HSE06@PBE run on GeSi2N4 in No. 11 finished: calculated direct band gap = 5.017 eV
HSE06@PBE run on CuAu-ordered AlGaAs2, +1.5% uniaxial strain along [100] finished: calculated direct band gap = 1.856 eV
HSE06@PBE run on BiCsF4 in No. 166 finished: calculated direct band gap = 6.098 eV
DFT (PBE) run on Re2WS3Se3, isolated sheet, +1% biaxial strain in its plane finished: calculated direct band gap = 0.515 eV
PBE0 run on AlGa3In2As6 in No. 156 finished: calculated direct band gap = 1.471 eV
GW (G₀W₀@PBE) run on Zn3CdO4 in No. 38, +4.5% biaxial strain in the (001) plane finished: calculated direct band gap = 0.773 eV; vs expt.: Zn3CdO4 (alloy, P63mc): band gap 2.46 eV (film, near-band-edge luminescence)
PBE+D2 run on MgZnO2 in R-3m finished: calculated direct band gap = 3.008 eV; vs expt.: MgZnO2 (alloy, P63mc): band gap 4.5 eV (film)
HSE06@PBE run on Li3NaH4 in No. 47 finished: calculated direct band gap = 4.545 eV
HSE06@PBE run on HfZr3O8 in I-42m, at 3 GPa finished: calculated direct band gap = 6.173 eV
r²SCAN+rVV10 run on MoW3S8 in No. 187, +4.5% biaxial strain in the (0001) plane, other dimensions held finished: calculated direct band gap = 1.148 eV; vs expt.: Mo0.25W0.75S2 (alloy, P63/mmc): optical gap 1.9 eV (1 layer, reflectance contrast at room temperature)
DFT (PBE) run on Ti2ZrPb3O9 in No. 25, +1% biaxial strain in the (100) plane finished: calculated direct band gap = 2.212 eV
B3LYP run on Zr2HfPb3Se9 in No. 156, at 4 GPa finished: calculated direct band gap = 1.461 eV
PBE+D3(BJ) run on AlBiO3 in No. 160 (remark: doubtful: the gap is so narrow that the bands may be crossed or inverted) finished: calculated direct band gap = 0.448 eV
HSE06 hybrid DFT run on PtSnSe4, isolated sheet finished: calculated direct band gap = 1.933 eV
GW (G₀W₀@PBEsol) run on AlBN2 in No. 187, at 4 GPa finished: calculated direct band gap = 3.415 eV
r²SCAN+rVV10 run on SnGe2O6 in No. 21, on the lattice of TiGe2O6 finished: calculated direct band gap = 3.416 eV
GW (G₀W₀@PBE) run on tetragonal ZnF2, -1.5% uniaxial strain along [001] finished: calculated direct band gap = 7.039 eV; vs expt.: unstrained ZnF2 (P42/mnm): band gap 7.0 eV
AM05 run on AlIn3O6 in No. 146 finished: calculated direct band gap = 1.826 eV
GW (G₀W₀@PBE) run on zinc blende CdS finished: calculated direct band gap = 2.107 eV; vs expt.: band gap 2.5 eV
DFT (PBE) run on AlGaN2 in No. 123 finished: calculated direct band gap = 2.271 eV
DFT (PBEsol) run on Cd4Be2Se3Te3 in No. 156 finished: calculated direct band gap = 0.297 eV
PBE0@PBE run on ZrPtS4 in C2/m, -0.8% uniaxial strain along [001] finished: calculated direct band gap = 2.159 eV
HSE06@PBE run on Ag2InGaS4 in I-4, +5.4% shear strain between [001] and [100] finished: calculated direct band gap = 1.628 eV
HSE06@PBE run on MoWS4, isolated sheet, +1.5% biaxial strain in its plane finished: calculated direct band gap = 2.109 eV
WC run on Pb3S2Se in No. 164, +0.75% uniaxial strain along [11-20] (remark: doubtful: the gap is so narrow that the bands may be crossed or inverted) finished: calculated direct band gap = 0.171 eV
GW (G₀W₀@PBE) run on Al2InN3 in No. 156 finished: calculated direct band gap = 2.084 eV
r2SCAN meta-GGA run on Ga2TeSe, isolated sheet, +2% uniaxial strain in its plane, at right angles to a shortest lattice vector, other dimensions held finished: calculated direct band gap = 1.619 eV
PBE+D3(BJ) run on InTe in No. 160 finished: calculated direct band gap = 0.229 eV; vs expt.: InTe (tetragonal TlSe-type, I4/mcm): band gap 0.4 eV (77 K, scanning tunnelling spectroscopy)
rev-vdW-DF2 run on hexagonal BN, at 4.5 GPa finished: calculated direct band gap = 3.137 eV; vs expt.: BN (hexagonal (layered), P63/mmc): smallest direct gap 6.42 eV (film, 300 K, photocurrent excitation spectroscopy)
HSE06 hybrid DFT run on Sr3SeTe2 in P-6m2, on the lattice of Ca3SeTe2 finished: calculated direct band gap = 3.085 eV
GFN1-xTB (tight binding) run on HfSi2N4 in R3m, -2% biaxial strain in the (11-20) plane finished: calculated direct band gap = 1.355 eV
HSE06 hybrid DFT run on CdAlInO4 in No. 160 finished: calculated direct band gap = 2.634 eV